| formula | space group | system | experimental value | functional | volume per atom [Å^3/atom] |
|---|---|---|---|---|---|
| CaO2Zn | R-3m | ordered, space group R-3m, 25% unlike pairs | - | rigid-ion Morse (force field) | 11.3 |
| Bi2Te3 | R-3m | -2% isotropic strain within the (0001) plane | unstrained Bi2Te3 (R-3m): volume = 33.95 Å³/atom (diffraction) | PBE+D3(BJ) | 33.0 |
| Al3Cu | P-6m2 | - | - | MACE-MPA-0 (machine-learned potential) | 15.0 |
| melilite-type La2N4O3Si3 | - | - | - | r2SCAN | 13.0 |
| HfO9Pb3Ti2 | Cmmm | at 6 gigapascals | - | r2SCAN | 12.5 |
| HfSiO4 | Cmmm | - | HfSiO4 (I41/amd): volume = 10.73 Å³/atom (diffraction) | SCAN | 10.0 |
| Si7Sn | P-43m | -1% isotropic strain within the (001) plane | - | GFN1-xTB (tight binding) | 22.7 |
| Pb3S4Sn | P4/mmm | - | - | LDA | 24.2 |
| Nb3VC4 | Pm-3m | - | - | SevenNet-0 (machine-learned potential) | 11.0 |
| CuCoNiAl3 | P3m1 | - | - | PBE | 12.3 |
| C2Pb3Si | P3m1 | at 0.5 gigapascals | - | MACE-MPA-0 (machine-learned potential) | 20.8 |
| Cl6Cs2InLi | R-3m | +1.6% isotropic strain within the (0001) plane | unstrained Cl6Cs2InLi (R-3m): volume = 28.02 Å³/atom (diffraction) | PBEsol | 28.0 |
| La2CoFeO6 | P4/mmm | - | - | PBE | 11.4 |
| Fe2Pt3Pd3 | P4mm | - | - | EAM (force field) | 13.9 |
| Ag4In6Rb | P-6m2 | at 2 gigapascals | - | r2SCAN | 23.4 |
| Mo2N4WZr | P2/m | - | - | r2SCAN | 10.6 |
| Zr3Hf | Pm-3m | - | - | PBEsol | 22.1 |
| Fe3Pb4Ru | R3 | - | - | PBE | 20.0 |
| O3SiZn | R32 | +2.4% strain applied along the [0001] axis | unstrained O3SiZn (C2/c): volume = 11.05 Å³/atom (diffraction) | rigid-ion Morse (force field) | 9.1 |
| β-Ta | P42/mnm | - | Ta (P-421m): volume = 18.41 Å³/atom (diffraction) | PBE | 18.7 |
| WZ InP | - | - | InP (F-43m): volume = 25.41 Å³/atom (diffraction) | WC | 25.9 |
| Al6NP3Sb2 | P3m1 | at 1.5 gigapascals | - | PET-OMAD-S (machine-learned potential) | 20.7 |
| CdMg3O4 | P3m1 | - | - | PET-OMat-S (machine-learned potential) | 13.4 |
| B1 AlN | - | at 3 gigapascals | AlN (P63mc) at ambient pressure: volume = 10.43 Å³/atom (diffraction) | PBEsol | 8.2 |
| CaCdPd2 | Fm-3m | - | - | r2SCAN | 19.0 |
| W7Co | Im-3m | - | - | PBE | 15.6 |
| Mn8SiZr3 | P3m1 | - | - | CHGNet 0.3.0 (machine-learned potential) | 13.7 |
| AlO3Y | R-3c | -1.2% strain applied along the [0001] axis | unstrained AlO3Y (P63/mmc): volume = 12.34 Å³/atom (diffraction) | PBEsol | 10.0 |
| HfS4Sn | P-3m1 | - | - | r2SCAN+rVV10 | 22.6 |
| LiMg | P4/mmm | - | - | PBE | 20.3 |
| C2NbTi | P4/mmm | - | - | PBEsol | 10.5 |
| MnO2Se2Ta | Cmmm | - | - | PBEsol | 16.2 |